Computed values

## Ag2CuTaTe4 (space group P-42m)
r²SCAN results
volume: 31.0 A^3/atom

## Zn16W7MoO32 (space group C2)
r2SCAN+U results
volume: 13.4 A^3/atom

## α-vanadium(V) oxide (space group Pmmn)
r²SCAN results
volume: 12.7 A^3/atom
measured: volume = 12.80 Å³/atom (292 K, diffraction)

## In3AsSe6 (space group P-1)
r2SCAN+rVV10 results
volume: 27.5 A^3/atom

## PbIn2O5 (space group Cmcm)
r²SCAN results
volume: 15.0 A^3/atom

## LiPtGa2 (space group Fm-3m)
r²SCAN results
volume: 14.2 A^3/atom
measured: volume = 13.87 Å³/atom (diffraction)

## FeAl6 (space group Cmcm)
revTPSS results
volume: 14.7 A^3/atom

## Ca5Si3 (space group I4/mcm)
PBEsol results
volume: 26.0 A^3/atom
measured: volume = 27.13 Å³/atom (diffraction)

## CdZnTe2 (space group I-42d)
r²SCAN results
volume: 31.9 A^3/atom

## Zr2GeTe (space group P63/mmc)
r²SCAN results
volume: 23.7 A^3/atom

## Cd12Zn3SnS16 (space group I-43m)
r2SCANh results
volume: 24.5 A^3/atom

## Th2CN (space group R-3m)
r²SCAN results
volume: 18.4 A^3/atom